In the lab, SiB6 (Pm-3m) shows a volume of 10.06 Å³/atom (diffraction). GGA-PBE gives SiB6 [Pm-3m] an atomic volume of 10 A^3/atom.

When Cu3Mg(OH)6Cl2 (P-3m1) is measured, the volume is 10.88 Å³/atom (293 K, diffraction). PBE0 predicts that haydeeite (Cu3Mg(OH)6Cl2) has an atomic volume of 11 A^3/atom.

HSE gives KCN [Pmmn] an atomic volume of 23 A^3/atom.

r²SCAN predicts that CsCl-type NH4Cl [P-43m] has an atomic volume of 9 A^3/atom.

Experiment gives CrCl2 (Pnnm) a volume of 23.00 Å³/atom (diffraction). vdW-DF2 gives CrCl2 [Pnnm] an atomic volume of 25 A^3/atom.

Experiment gives Ni3TeO6 (R3) a volume of 10.34 Å³/atom (diffraction). optB86b-vdW predicts that Ni3TeO6 [R3] has an atomic volume of 10 A^3/atom.

Experimentally, TiCl4 (P21/c) has a volume of 29.62 Å³/atom (150 K, diffraction). revPBE+D3 gives TiCl4 [P21/c] an atomic volume of 29 A^3/atom.

Measurements on BaGa2Si2O8 (C2/c) find a volume of 14.71 Å³/atom (diffraction). HSEsol gives BaGa2Si2O8 [C2/c] an atomic volume of 15 A^3/atom.

Measurements on CuCd(SeO3)2 (P21/c) find a volume of 14.13 Å³/atom (293 K, diffraction). revPBE+D3 gives CuCd(SeO3)2 [P21/c] an atomic volume of 14 A^3/atom.

Experiment gives BaSm2CuO5 (Pnma) a volume of 14.42 Å³/atom (diffraction). HSEsol gives BaSm2CuO5 [Pnma] an atomic volume of 14 A^3/atom.

In the lab, Ba (Im-3m) shows a volume of 63.44 Å³/atom (300 K, diffraction). r²SCAN0 predicts that bcc Ba has an atomic volume of 68 A^3/atom.

Measurements on Ni2B (I4/mcm) find a volume of 8.82 Å³/atom (diffraction). PET-OMat (a learned potential that was trained on PBE), at its own relaxed structure and not DFT's predicts that Ni2B [I4/mcm] has an atomic volume of 9 A^3/atom.